| Formula | Space group | Case | Theory | Result | measured |
|---|---|---|---|---|---|
| HfIr<sub>2</sub> | Cmmm | elements: metals | DFT-PBEsol | energy of the cheapest swap of two unlike atoms 2.09 eV | - |
| SnGe<sub>2</sub>O<sub>6</sub> | P4<sub>2</sub>/mnm | - | DFT (r2SCAN) | bulk modulus 234 GPa | - |
| La<sub>8</sub>MgAl<sub>7</sub>O<sub>24</sub> | Pm-3m | - | DFT (r2SCAN) | shear modulus 111 GPa; Young's modulus 282 GPa | - |
| (011)-oriented carbon monoxide surface | Pnma | - | r2SCAN+rVV10 | surface energy 0.1 J/m² | - |
| RhInSb | F-43m | - | DFT (r2SCAN) | volume 21 Å³ per atom | - |
| (0001)-oriented LiAg<sub>3</sub>Au<sub>3</sub> surface | P6<sub>3</sub>/m | - | DFT (r2SCAN) | surface energy 0.9 J/m² | - |
| Ag<sub>2</sub>CdSiSe<sub>3</sub>S | Cm | - | HSE06+D3 | volume 24 Å³ per atom | - |
| ZnBe3Se4 | P-43m | Ag on Zn's site | r2SCAN, against HSE06's band edges | defect's acceptor level, above the valence-band top 1.10 eV; defect's deepest level, from the nearer band edge 1.10 eV | - |
| wurtzstannite copper cadmium germanium sulfide | - | - | r2SCAN+rVV10 | formation energy -0.5 eV per atom | - |
| Y<sub>5</sub>Si<sub>4</sub> | P4<sub>1</sub>2<sub>1</sub>2 | - | DFT (r2SCAN) | calculated band gap 0.0 eV | - |
| BaPtAs<sub>2</sub> | Cmcm | - | DFT (r2SCAN) | shear modulus 29 GPa; Young's modulus 74 GPa | - |
| Ba<sub>2</sub>UO<sub>2</sub>(PO<sub>4</sub>)<sub>2</sub> | C2/m | - | DFT (r2SCAN) | volume 16 Å³ per atom | volume 15.35 Å³/atom (293 K, diffraction) |
| TlCu<sub>2</sub>O<sub>2</sub> | Pbcm | - | DFT (r2SCAN) | calculated band gap 0.6 eV | - |
| nickel monotelluride | R-3m | - | optB86b-vdW | volume 21 Å³ per atom | NiTe (P63/mmc): volume 18.45 Å³/atom (diffraction) |
| VRu4Ga3 | I4/mmm | - | DFT (r2SCAN) | density 10.30 g/cm³; energy above competing phases 1 meV/atom; cohesive energy 5.25 eV/atom; states at Fermi level 0.66 per eV per atom | - |
| Hf2AgCd | P4mm | - | DFT (r2SCAN) | volume 20 Å³ per atom | - |
| chromium antimonate | Cmmm | - | r2SCAN+U | free energy of adsorbed OH 1.04 eV; overpotential of oxygen evolution 0.46 V; free energy of the step from OH to O 1.09 eV; distance from 1.6 eV of the free energy of the step from OH to O 0.51 eV | - |
| (001)-oriented double perovskite strontium yttrium tantalate surface | - | - | DFT (r2SCAN) | surface energy 1.2 J/m² | - |
| Cu3TaTe4 | P-43m | - | hybrid DFT (HSE06) | calculated least direct gap 2.32 eV; density 6.69 g/cm³; energy above competing phases -100 meV/atom | - |
| TaRu<sub>6</sub>Ga<sub>5</sub> | Cmmm | - | DFT (r2SCAN) | density 11.37 g/cm³; energy above competing phases -3 meV/atom; cohesive energy 5.45 eV/atom; states at Fermi level 0.66 per eV per atom | - |
| ordered Ga<sub>1.5</sub>Al<sub>0.5</sub>O<sub>3</sub> | R-3 | - | r2SCAN+rVV10 | volume 10 Å³ per atom | - |
| α-trizinc diphosphide | - | - | r2SCAN+rVV10 | volume 18 Å³ per atom | volume 18.59 Å³/atom (diffraction) |
| (105)-oriented Sc<sub>2</sub>ZrN<sub>3</sub> surface | Immm | - | DFT (r2SCAN) | work function 1.9 eV | - |
| CuGaTeS | Cc | - | r2SCAN+rVV10 | formation energy -0.5 eV per atom | - |
| Sr<sub>15</sub>Ni<sub>16</sub>VO<sub>48</sub> | P1 | - | r2SCAN+U | bulk modulus 86 GPa | - |
| (110)-oriented Al<sub>2</sub>GeS surface | I-42d | slab: large | the study of adsorption in HSE06 (starting from r2SCAN+rVV10's structures) | adsorption energy of OH by HSE06 -1.13 eV; adsorption energy of H2O by HSE06 -1.26 eV; adsorption energy of OH less that of H2O by HSE06 0.13 eV | - |
| (010)-oriented Zr<sub>2</sub>CuGe<sub>4</sub> surface | Cmcm | - | DFT (r2SCAN) | work function 4.2 eV | - |
| Mg13Pt2 | P-1 | compare: mixture | RPBE against the same mixture relaxed again | energy in RPBE above the mixture of its competing phases 35 meV per atom | - |
| Ga<sub>2</sub>SiSe | I-42d | - | DFT (r2SCAN) | formation energy -0.3 eV per atom | - |
| IrCu<sub>3</sub> | Pm-3m | - | DFT (r2SCAN) | formation energy 0.1 eV per atom | - |
| Ba<sub>2</sub>SnTe<sub>3</sub> | C2/c | - | r2SCAN+rVV10 | volume 40 Å³ per atom | - |
| CdPdO2 | Pmna | neutral O vacancy | DFT (r2SCAN) | change of the net moment by a vacancy 0.00 μB | - |